Hf2V3Pt (space group R-3m), ε_[0001] = -0.75%, uniaxial | HSE06 hybrid DFT (remark: without LO-TO splitting) | highest zone-center phonon: 327 cm-1
BaMgPtO3 (space group C2/m) | MACE-MPA-0 (machine-learned potential) (remark: without LO-TO splitting) | highest zone-center phonon: 555 cm-1
ordered Al0.5Ga0.5SbO4 (space group P2), -0.5% isotropic strain within the (001) plane | r2SCAN meta-GGA (remark: without LO-TO splitting) | highest zone-center phonon: 802 cm-1
Sr2ZnSe2F2 (space group P-4m2) | HSE06 hybrid DFT (remark: without LO-TO splitting) | highest zone-center phonon: 308 cm-1
BaHfV2O8 (space group P-3m1) | DFT (PBEsol) (remark: without LO-TO splitting) | highest zone-center phonon: 983 cm-1
HfNiCuIn (space group F-43m) | HSEsol (remark: without LO-TO splitting) | highest zone-center phonon: 185 cm-1
Ag2ZnSiS2Se2 (space group Fmm2) | r2SCAN meta-GGA (remark: without LO-TO splitting) | highest zone-center phonon: 468 cm-1
ordered In0.75Ga0.25Se0.75S0.25 (space group R3m), sheared by +3% between the [1-100] and [0001] axes | r2SCAN+D3(BJ) (remark: without LO-TO splitting) | highest zone-center phonon: 278 cm-1
Mg2LaNbO6 (space group R3) | SevenNet-0 (machine-learned potential) (remark: without LO-TO splitting) | highest zone-center phonon: 679 cm-1
Sc3RuGa3Ge2 (space group P-62m) | SevenNet-0 (machine-learned potential) (remark: without LO-TO splitting) | highest zone-center phonon: 212 cm-1
Pd10ZnAg (space group C2/m) | DFT (PBEsol) (remark: without LO-TO splitting) | highest zone-center phonon: 231 cm-1
HfTa2Ge2Si4 (space group C222) | MACE-MPA-0 (machine-learned potential) (remark: without LO-TO splitting) | highest zone-center phonon: 355 cm-1
Pt2CuAl5 (space group Pm) | DFT (PBEsol) (remark: without LO-TO splitting) | highest zone-center phonon: 442 cm-1
ordered FrBa0.5Sr0.5F3 (space group Fm-3m), -2% isotropic strain within the (111) plane | HISS (remark: without LO-TO splitting) | highest zone-center phonon: 427 cm-1
CsCdAs (space group P4/nmm) | SevenNet-0 (machine-learned potential) (remark: without LO-TO splitting) | highest zone-center phonon: 125 cm-1
ScAg5 (space group P-62m) | DFT (PBEsol) (remark: without LO-TO splitting) | highest zone-center phonon: 212 cm-1
TeO2 (space group C2), under 6 GPa pressure | r2SCAN meta-GGA (remark: without LO-TO splitting) | highest zone-center phonon: 764 cm-1 [measured: TeO2 (P43212) at ambient pressure: highest zone-centre phonon = 786 cm⁻¹ (single crystal, 85 K, Raman scattering)]
Y2TiIn2 (space group Immm) | SevenNet-l3i5 (machine-learned potential) (remark: without LO-TO splitting) | highest zone-center phonon: 172 cm-1
Sn7S2Se2Te3 (space group R-3m) | DFT (PBEsol) (remark: without LO-TO splitting) | highest zone-center phonon: 211 cm-1
ordered Cd0.25Hg0.375Zn0.375S (space group P3m1) | DFT (PBEsol) (remark: without LO-TO splitting) | highest zone-center phonon: 332 cm-1
PdGa2S4 (space group C2/m), on the lattice of FeGa2S4 | r2SCAN+rVV10 (remark: without LO-TO splitting) | highest zone-center phonon: 434 cm-1
SrOBr (space group C2/m), on the lattice of CaOBr | rVV10 (remark: without LO-TO splitting) | highest zone-center phonon: 828 cm-1
TiHf2S4Se2 (space group P-3m1) | rVV10 (remark: without LO-TO splitting) | highest zone-center phonon: 316 cm-1
TaNbMoAl (space group P4mm) | DFT (PBEsol) (remark: without LO-TO splitting) | highest zone-center phonon: 304 cm-1
RbCN (space group Pmmn) | vdW-DF-cx (remark: without LO-TO splitting) | highest zone-center phonon: 2048 cm-1
CsNbOBrCl3 (space group P1), lattice parameters set to CsVOBrCl3 values | HSE06 hybrid DFT (remark: without LO-TO splitting) | highest zone-center phonon: 1007 cm-1
V2SiO5 (space group I41/amd), -3% uniaxial strain along [001] | r2SCAN meta-GGA (remark: without LO-TO splitting) | highest zone-center phonon: 981 cm-1
Fe2CoPtNi2 (space group P4mm) | DFT (PBEsol) (remark: without LO-TO splitting) | highest zone-center phonon: 285 cm-1
MgTiO3 (space group C2/m) | r2SCAN meta-GGA (remark: without LO-TO splitting) | highest zone-center phonon: 852 cm-1 [measured: MgTiO3 (R-3): highest zone-centre phonon = 714 cm⁻¹ (powder, 293 K, Raman spectroscopy)]
PF3 (space group Ama2), at 2 GPa | r2SCAN+D3(BJ) (remark: without LO-TO splitting) | highest zone-center phonon: 846 cm-1
Hf2BiN (space group P63/mmc) | PET-OMat-S (machine-learned potential) (remark: doubtful: it relaxed to a cell whose proportions differ from the given one's by over 8%; without LO-TO splitting) | highest zone-center phonon: 457 cm-1
KSeO2F (space group P21/m), +1.6% uniaxial strain along [100] | HSE06 hybrid DFT (remark: without LO-TO splitting) | highest zone-center phonon: 937 cm-1